[DFT (LDA)] cesium silver bismuth chloride double perovskite [Fm-3m, cubic], (111) plane strained biaxially by -1.2%: volume per atom = 29 Å3/atom [expt.: unstrained Cs2AgBiCl6 (Fm-3m): volume = 31.43 Å³/atom (293 K, diffraction)]
[DFT-PBE] Cu4OS [P-43m, cubic], -2% strain applied along the [111] axis: E(ε) − E(0) = 0.415 meV atom⁻¹
[GFN1-xTB (tight binding)] Sn2GeSi5 [Cmm2]: lowest ω_opt(Γ) (< 0 if imaginary) = 50.76 1/cm
[SevenNet-l3i5 (machine-learned potential)] Yb3SnO [Pm-3m], on the lattice of Sr3SnO: bulk modulus K = 14 GPa